Simulation summary

## ordered Na0.25Li0.75H [Pmmm, no. 47]
SevenNet-0+D3(BJ) (machine-learned potential) results
formation energy: -0.4 eV/atom

## ordered Cd0.5Zn0.5Se0.5Te0.5 [Pmm2, no. 25]
PBE+D3 results
remark: doubtful: it includes the strain energy of another functional's geometry
formation energy: -0.5 eV/atom

## GaAl2BAs4 [Cm, no. 8]
SCAN results
remark: doubtful: it includes the strain energy of another functional's geometry
formation energy: -0.1 eV/atom

## ordered SnS1.5Se0.5 [Cm, no. 8], Cm order with 42% unlike pairs
DFT-LDA results
remark: doubtful: it includes the strain energy of another functional's geometry
formation energy: -0.5 eV/atom

## LiNbO3 [R-3], R3 order with 57% unlike pairs
SevenNet-0 (machine-learned potential) results
formation energy: -2.4 eV/atom
experiment: LiNbO3 (hexagonal, R3c): formation enthalpy = -1365.2 kJ/mol (298 K)

## AuAgSn2 [Pmma, no. 51]
AM05 results
remark: doubtful: it includes the strain energy of another functional's geometry
formation energy: -0.1 eV/atom

## Mn4H5 [P-42m, no. 111]
DFT (PBE) results
formation energy: 0.1 eV/atom

## YSc3P4 [R-3m]
DFT (PBEsol) results
formation energy: -1.6 eV/atom

## HfTaC2 [P2/m, no. 10]
PBE+rVV10L results
remark: doubtful: it includes the strain energy of another functional's geometry
formation energy: -0.9 eV/atom

## Sn2Si2Ge3C [Fmm2, no. 42]
WC results
remark: doubtful: it includes the strain energy of another functional's geometry
formation energy: 0.2 eV/atom

## BiSbSTe2 [R3m, no. 160]
DFT-LDA results
formation energy: -0.3 eV/atom

## TiNb3Co8 [P-4m2, no. 115]
DFT (PBE) results
formation energy: -0.2 eV/atom

## CuMnRh2F12 [P-1, no. 2]
DFT (PBE) results
remark: not the ground state
formation energy: -1.7 eV/atom

## Ag2AuNbO4 [P-6m2, no. 187]
DFT (PBEsol) results
formation energy: -0.9 eV/atom

## ordered Ga0.5Al0.5PN2 [Pmm2, no. 25]
PBE+D3(BJ) results
formation energy: 0.0 eV/atom

## Ge3Cl8 [P2_1/c, no. 14]
rSCAN results
remark: doubtful: it includes the strain energy of another functional's geometry
formation energy: -0.8 eV/atom

## β-antimony tritelluride
PET-OMat-S+D3(BJ) (machine-learned potential) results
formation energy: -0.1 eV/atom
experiment: Sb2Te3 (rhombohedral, R-3m): formation enthalpy = -56.5 kJ/mol (298 K)

## LiGaHf2O6 [Pmm2, no. 25]
PW91 results
formation energy: -2.6 eV/atom

## Pd3Cd3Sb2 [Pm, no. 6]
DFT (PBE) results
formation energy: -0.2 eV/atom

## Ga4Sb3N [P-43m]
DFT (PBEsol) results
formation energy: 0.0 eV/atom

## umangite (Cu3Se2)
PET-MAD-S 1.6 (machine-learned potential) results
formation energy: -0.2 eV/atom
experiment: formation enthalpy = -96.8 kJ/mol (298.15 K, mean of direct synthesis calorimetry and electrochemical cell results)

## InBAs2 [P3m1, no. 156]
PET-OMat-S (machine-learned potential) results
formation energy: 0.3 eV/atom

## ordered Ga0.5In0.5As0.5Sb0.5 [P3m1, no. 156]
DFT (PBEsol) results
formation energy: -0.2 eV/atom

## B11 TiCu
DFT (PBEsol) results
formation energy: -0.2 eV/atom
experiment: formation enthalpy = -22.25 kJ/mol, or -0.1153 eV/atom (calorimetry)

## LaYAl2O6 [I-42m, no. 121]
DFT (PBEsol) results
formation energy: -3.4 eV/atom

## ordered Ta0.5Nb0.5N [P3m1, no. 156]
DFT-LDA results
formation energy: -1.3 eV/atom

## Co2NiSi6 [Cmmm, no. 65]
MACE-MPA-0 (machine-learned potential) results
formation energy: -0.5 eV/atom

## InSc3O6 [R3]
DFT (PBE) results
formation energy: -3.0 eV/atom

## ordered Ge0.5Sn0.5O [P4mm, no. 99]
r2SCAN meta-GGA results
remark: doubtful: it includes the strain energy of another functional's geometry
formation energy: -1.3 eV/atom

## LiRh2Sn [Fm-3m, no. 225]
r2SCAN meta-GGA results
remark: doubtful: it includes the strain energy of another functional's geometry
formation energy: -0.6 eV/atom

## KNaMnF5 [C2/m, no. 12]
PBE+U results
formation energy: -2.9 eV/atom

## Y4PO4I [C2/m, no. 12]
DFT (PBEsol) results
formation energy: -2.9 eV/atom